HSE06+SOC run on ordered Mg0.5Zn0.5Se (P3m1, no. 156), +1% [1-100] uniaxial strain, lateral dimensions fixed finished: calculated smallest direct gap = 2.441 eV
PET-OMAD-S (machine-learned potential) run on GaSe, atomically thin sheet, +0.5% uniaxial strain along the shortest lattice vector finished: energy relative to the unstrained cell = 0.138 meV/atom, uniaxial stress, positive in tension = 0.306 N/m
DFT-PBEsol run on SbNbO4 (Cmmm, no. 65), under 8 GPa pressure finished: volume = 12.7 Å³ per atom [lab value: SbNbO4 (Pna21) at ambient pressure: volume 13.47 Å³/atom (diffraction)]
PBE+D3(BJ) run on trigonal Se (P3_221, no. 154) finished: density = 5.375 g/cm³, mean distance to the nearest neighbour = 2.442 Å, lattice constant a = 4.059 Å, lattice constant c = 5.130 Å, shortest distance from Se to another atom = 2.442 Å [lab value: density 4.8 g/cm³ (hexagonal-rhombohedral, gray), a = 4.366, c = 4.954 Å (gray hexagonal)]
MACE-MPA-0 (machine-learned potential) run on SnSi5C6 (P3m1), -2.4% biaxial strain in the (0001) plane finished: volume = 11.0 Å³ per atom
hybrid DFT (HSE06) run on BC2N (Pmm2, no. 25) finished: calculated band gap = 2.77 eV [lab value: BC2N (phase not stated): band gap 2.0 eV]
DFT-PBEsol run on Pb2CuWO6 (I4/m, no. 87), ε_[001] = +2%, uniaxial finished: volume = 12.7 Å³ per atom
DFT (r2SCAN) run on AgInTe2 (R3m, no. 160) finished: density of states within about 0.2 eV of the Fermi level = 0.408 states/eV per atom, mean Fermi velocity = 6.449 10⁵ m/s
DFT-PBEsol run on SiO2 (Ama2, no. 40), biaxially strained by +2% in the (100) plane, cell otherwise fixed (remark: doubtful) finished: hole mass (harmonic mean over directions) = 3.942 m_e
DFT (LDA) run on awaruite (Ni3Fe), ε_[001] = +0.5%, uniaxial finished: density = 9.372 g/cm³, mean distance to the nearest neighbour = 2.435 Å, shortest distance from Ni to its first shell of neighbours = 2.435 Å, longest distance from Ni to its first shell of neighbours = 2.443 Å, mean transverse strain = -0.174 %
DFT-PBEsol run on Ag2Ni3SbO8 (R-3m, no. 166), under 12 GPa pressure finished: volume = 10.6 Å³ per atom
DFT (LDA) run on Al6Te7 (P2_1/m, no. 11) (remark: doubtful: it includes the strain energy of another functional's geometry) finished: energy of formation = -0.29 eV per atom
PET-MAD-S 1.6 (machine-learned potential) run on AgCuNiSn (F-43m, no. 216), +1.5% isotropic strain within the (001) plane finished: energy relative to the unstrained cell = 0.748 meV/atom, mean in-plane stress, positive in tension = 0.617 GPa
DFT-PBEsol run on Ta2CGe (R-3m, no. 166) finished: volume = 14.2 Å³ per atom
DFT-PBEsol run on TaPdSi4 (F222, no. 22), under 20 GPa pressure finished: volume = 13.0 Å³ per atom
DFT-PBE run on TiVGe4 (F222), +1.6% uniaxial strain along [100], other dimensions held finished: mean distance to the nearest neighbour = 2.615 Å, shortest distance from Ti to its first shell of neighbours = 2.612 Å, longest distance from Ti to its first shell of neighbours = 2.912 Å
DFT-PBEsol run on θ-Al2Cu (I4/mcm), +1% biaxial strain in the (001) plane finished: volume = 14.7 Å³ per atom [lab value: unstrained Al2Cu (I4/mcm): volume 14.96 Å³/atom (diffraction)]
DFT-PBE run on HfSiO4 (Ima2), +1% uniaxial strain along [100] finished: longest distance from Hf to its first shell of neighbours = 1.953 Å, mean transverse strain = -0.315 %
vdW-DF-cx run on B2 CuZn finished: volume = 12.2 Å³ per atom [lab value: volume 12.77 Å³/atom (diffraction)]
DFT-PBE run on Hf5ZrN6 (P-62m, no. 189) finished: density of states within about 0.4 eV of the Fermi level = 0.264 states/eV per atom
rev-vdW-DF2 run on K2As2SnS6 (P-3, no. 147), ε_[11-20] = +1.5%, uniaxial finished: energy relative to the unstrained cell = 0.909 meV/atom, uniaxial stress, positive in tension = 0.803 GPa
SCAN run on TiNbN2 (Imma, no. 74) finished: density of states within about 0.4 eV of the Fermi level = 0.426 states/eV per atom
rVV10 run on MoSn3Se8 (P-3m1) finished: volume = 25.6 Å³ per atom
DFT-PBEsol run on ordered Si2.5Ge0.5N4 (Cc, no. 9) finished: volume = 10.8 Å³ per atom